With MS2, we obtain for monoclinic Li₂In₂GeS₆ (No. 9) a calculated smallest valence-to-conduction band separation at the same k-point of 2.47 eV. Experiment gives Li2In2GeS6 (Cc) a band gap of 3.45 eV.

Calculations on fluorite-type YH₂ with LAK yield a formation enthalpy of -0.8 eV per atom. In the lab, YH2 (Fm-3m) shows a formation enthalpy of -54 kcal/mol (298.15 K).

With PBE0, we obtain for BeTe (F-43m) a calculated band gap of 3.3 eV. When it is measured, the band gap is 2.8 eV.

With PBE0, we obtain for γ-Ag2WO4 (Fd-3m) (on the r2SCAN structure) a calculated smallest valence-to-conduction band separation at the same k-point of 4.04 eV. Measurements on it find a band gap of 3.21 eV (powder, diffuse reflectance).